DFT results

compound & space group & system & functional & average volume per atom [Å3/atom] & lab value \\
\hline
Hf2ZrS4Te2 & P3m1 & at 1 GPa & rVV10 & 25 & - \\
Rb$_{2}$LiRhBr$_{6}$ & P$\bar{3}$m1, #164 & +2% [11$\bar{2}$0] uniaxial strain & SevenNet-0+D3(BJ) (machine-learned potential) & 29 & - \\
ScZr$_{2}$N$_{2}$ & Immm, #71 & - & MACE-MPA-0 (machine-learned potential) & 14 & - \\
MgCd$_{3}$OTe$_{3}$ & Pm, #6 & - & r2SCAN & 29 & - \\
ferroelectric LiTaO$_{3}$ & R3c, #161 & - & vdW-DF-cx & 11 & volume = 10.57 Å³/atom (293 K, diffraction) \\
Al2BP2As & P3m1 & -0.5% biaxial strain in the (0001) plane & r2SCAN & 18 & - \\
CoSi & Pnma, #62 & biaxial ε$_{∥}$ = +1.2%, (001) plane & r2SCAN & 12 & - \\
ordered Nb$_{2}$Te$_{0.5}$Se$_{0.5}$ & Imma, #74 & - & rVV10 & 21 & - \\